* ordered Mg0.75Zn0.25 (Pm-3m): PET-OMat-S (machine-learned potential) E_form -0.02 eV per atom
* ordered In0.4Ga0.2Al0.4P (R3m), +2.4% uniaxial strain along [1-100]: r2SCAN static dielectric constant ε_0 11.3
* InGaS2 (P-6m2), -0.75% uniaxial strain along [1-100]: vdW-DF-cx directionally averaged hole effective mass (harmonic mean) 0.356 mₑ
* MgSiO3 (C2/m), +3% biaxial strain in the (001) plane: PET-MAD-S 1.6 (machine-learned potential) strain-induced change in total energy 15.97 meV/atom, average in-plane stress (tensile positive) 7.982 GPa
* Nb2O5 (Pmmn): MACE-MPA-0 (machine-learned potential) volume 14.7 Å3/atom; vs observed: Nb2O5 (C2/c): volume 11.91 Å³/atom (diffraction)
* NbYO4 (P-4m2): LDA (VWN) calculated direct gap E_g,dir 2.107 eV; vs observed: NbYO4 (C2/c): band gap 4.4 eV (transmittance)
* Zr2La2O7 (Fd-3m): LDA electron band mass 0.87 mₑ
* ordered ZnGa0.5Al1.5O4 (Cm): LDA (remark: doubtful: it includes the strain energy of another functional's geometry) E_form -2.56 eV per atom
* WTeMoO9 (P-3m1), P-3m1 order with 100% unlike pairs: PBEsol electron band mass 0.57 mₑ
* Nb2CS2, sheet: PBE calculated bandgap energy 0.00 eV
* In2CuO4 (Fd-3m): PBE density of electronic states g(E) within roughly 0.4 eV on either side of the Fermi level 0.492 states/eV per atom, spin polarization near the Fermi level -76.32 %, max. atomic spin moment m_s 0.593 Bohr magnetons
* LuSiGeNbO8 (I-4m2): LDA (remark: doubtful) electron band mass 2.19 mₑ